Simulation summary

β-cristobalite SiO₂ (space group I-42d), uniaxial [100] strain of +1% by r²SCAN → V/N 15.2 Å3/atom [measured: unstrained SiO2 (P3121): volume 12.58 Å³/atom (diffraction)]
Ir-Ag-Sn compound IrAgSn₄ (space group P4/mmm) by PET-OMat-S (machine-learned potential) → incompressibility 63 GPa